DFT results

At the r2SCAN+D3(BJ) level, BrC7F4N in Pna21, no. 33 (at p = 4 GPa) shows a volume of 12 Å³ per atom. Experiment gives BrC7F4N (Pna21) at ambient pressure a volume of 14.34 Å³/atom (180 K, diffraction). According to r²SCAN, MgOSc3 in Cmcm, no. 63 has a volume of 19 Å³ per atom. At the GGA-PBEsol level, ordered CsMgZn3As1.5P1.5 in C2, no. 5 (C2-ordered, unlike-pair fraction 73%) shows a volume of 22 Å³ per atom. According to PET-MAD-S 1.6 (machine-learned potential), C2Cr3MoNb in Cm, no. 8 has a volume of 11 Å³ per atom.